orthorhombic CoPtNiSi₃ (cobalt platinum nickel silicide) (space group Pmm2); PBEsol; cell volume per atom 13.4 Å³ per atom
CmPd3 (space group Pm-3m), +3% uniaxial strain along [110], other dimensions held; r2SCAN; electronic density of states near the Fermi level (within about 0.4 eV) 0.421 states/eV per atom; largest atomic spin magnetic moment 6.772 μB; strain energy per atom 9.631 meV atom⁻¹; applied uniaxial stress (σ > 0 for tension) 5.517 GPa
monoclinic Sn<sub>2</sub>H<sub>2</sub>Cl<sub>4</sub> (space group P2<sub>1</sub>/c), under 1.5 GPa pressure; r2SCAN+rVV10; distance from H to its farthest first-shell neighbor 1.694 angstrom; dilatation ΔV/V -10.19 %
ZrAgSn (space group P-62m); PBEsol; polycrystalline shear modulus in the Voigt-Reuss-Hill approximation 44.59 GPa; isotropic Young's modulus in the Voigt–Reuss–Hill (VRH) scheme 118.1 GPa; C<sub>11</sub> 175.9 GPa; C<sub>12</sub> 88.07 GPa; C<sub>13</sub> 86.06 GPa; C<sub>33</sub> 140.7 GPa
Fe6SiN2 (space group P-31m), at 15 GPa; vdW-DF-cx; electronic density of states near the Fermi level (within about 0.2 eV) 0.973 states/eV per atom; spin polarization near the Fermi level -35.73 %; largest atomic spin magnetic moment 1.245 μB
K2CuAuCl6 (space group I4/mmm), +1% biaxial strain in the (001) plane; HSE06; calculated energy band gap 1.27 eV
orthorhombic MgCd<sub>7</sub>SeTe<sub>7</sub> (space group Pmm2); SevenNet-0 (machine-learned potential); compression modulus 35 GPa
orthorhombic V<sub>2</sub>NiRh (space group Cmcm), +3% uniaxial strain parallel to [100]; SCAN+rVV10; electronic density of states near the Fermi level (within about 0.2 eV) 0.998 states/eV per atom
trigonal ZnGe<sub>3</sub>C<sub>2</sub> (space group P3m1); PET-MAD-S 1.6 (machine-learned potential); polycrystalline shear modulus in the Voigt-Reuss-Hill approximation 38.46 GPa; isotropic Young's modulus in the Voigt–Reuss–Hill (VRH) scheme 101.8 GPa; C<sub>11</sub> 144.8 GPa; C<sub>12</sub> 72.20 GPa; C<sub>13</sub> 64.98 GPa; C<sub>33</sub> 170.4 GPa
orthorhombic Ru<sub>3</sub>Ga<sub>2</sub>B<sub>2</sub> (space group Cmmm), +1.2% uniaxial strain parallel to [001]; r2SCAN; cell volume per atom 11.4 Å³ per atom
double perovskite Ca<sub>2</sub>LaNbO<sub>6</sub>, uniaxial [001] strain of +1%, laterally clamped; PET-MAD-S 1.6 (machine-learned potential); strain energy per atom 0.768 meV atom⁻¹; applied uniaxial stress (σ > 0 for tension) 1.769 GPa
LiNbOsSn (space group F-43m); MS0; formation energy -0.39 eV/atom
tetragonal Y<sub>2</sub>Ni<sub>3</sub>AlGe<sub>4</sub> (space group P-4m2); vdW-DF-cx (remark: doubtful: it includes the strain energy of another functional's geometry); formation energy -0.69 eV/atom
rhombohedral Mn<sub>2</sub>Fe<sub>3</sub>Pt<sub>3</sub> (space group R3m), under 3 GPa pressure; PBEsol; magnetic moment 0.00 μ_B/atom
Mo3IrN (space group Pm-3m); r2SCAN; electronic density of states near the Fermi level (within about 0.2 eV) 0.859 states/eV per atom; polycrystalline shear modulus in the Voigt-Reuss-Hill approximation 167.1 GPa; isotropic Young's modulus in the Voigt–Reuss–Hill (VRH) scheme 426.5 GPa; C<sub>11</sub> 618.7 GPa; C<sub>12</sub> 166.8 GPa; C<sub>44</sub> 136.4 GPa
tetragonal SrIrPb (space group P4/nmm), under 4 GPa pressure; OFR2; calculated energy band gap 0.00 eV
monoclinic Au<sub>3</sub>Zn<sub>8</sub> (space group C2/m); HSE06; calculated energy band gap 0.00 eV
tetragonal BeAu<sub>2</sub>GeO<sub>4</sub> (space group I-4); SevenNet-0 (machine-learned potential) (remark: without LO-TO splitting); highest-frequency Γ mode without LO–TO splitting 773 cm⁻¹
Y2Cu3RhB4C2 (space group C222); r2SCAN; mass density 6.384 g/cm3; mean NN distance 1.886 angstrom; a-axis length 5.052 angstrom; unit-cell parameter b 10.97 angstrom; c-axis lattice parameter 5.056 angstrom; Cu-site bond length averaged over the 4 nearest neighbours 2.206 angstrom
monoclinic TlInSe (space group C2/m); OFR2; electronic density of states near the Fermi level (within about 0.2 eV) 0.168 states/eV per atom
cubic Ba<sub>2</sub>YNbO<sub>6</sub> (BYNO) (space group Fm-3m); r2SCAN (remark: without LO-TO splitting); highest-frequency Γ mode without LO–TO splitting 808 cm⁻¹ [measured: highest zone-centre phonon = 806 cm⁻¹ (powder, Raman)]
hexagonal CsBrCl<sub>2</sub> (cesium dichlorobromide) (space group P6<sub>3</sub>/mmc), (0001) plane strained biaxially by +2%; HSE06; calculated energy band gap 4.03 eV
SrCaTiO4 (space group Cmcm), on the lattice of SrCaGeO4; PBEsol; calculated minimum direct band gap 1.984 eV
trigonal Rh<sub>5</sub>Pd (space group P-3m1); r2SCAN; electronic density of states near the Fermi level (within about 0.2 eV) 1.367 states/eV per atom
cubic NiCo<sub>2</sub> (space group Fd-3m); PBEsol+SOC; electronic density of states near the Fermi level (within about 0.2 eV) 1.422 states/eV per atom; largest atomic spin magnetic moment 1.710 μB; maximum on-site orbital magnetic moment (absolute value) 0.066 μB
orthorhombic InAlS<sub>2</sub> (space group Ima2); rev-vdW-DF2; cell volume per atom 23.8 Å³ per atom
Pb2ScBiO6 (space group Fm-3m), on the lattice of Ba2ScBiO6; LDA; calculated energy band gap 1.48 eV
TiO2 (space group P63/mmc); TASK; effective mass of electrons 1.03 m₀ [measured: TiO2 (anatase, I41/amd): electron mass = 1 m_e (approximate)]
Pd2In3 (space group P-3m1), -2% biaxial strain in the (10-10) plane; PET-OMAD-S (machine-learned potential); cell volume per atom 19.3 Å³ per atom
orthorhombic InAlS<sub>2</sub>Se (space group Cmc2<sub>1</sub>), (010) plane strained biaxially by +1.5%; DD-r2SCANH; calculated energy band gap 2.87 eV
tetragonal FeRhCo<sub>2</sub> (space group P4/mmm); PBEsol; calculated energy band gap 0.00 eV
trigonal Li<sub>2</sub>SnF<sub>6</sub> (lithium hexafluorostannate) (space group P321), (10-10) plane strained biaxially by +1%; HSE06 (remark: doubtful); directional harmonic mean hole mass ⟨1/m<sub>h</sub>*⟩⁻¹ 9.130 m₀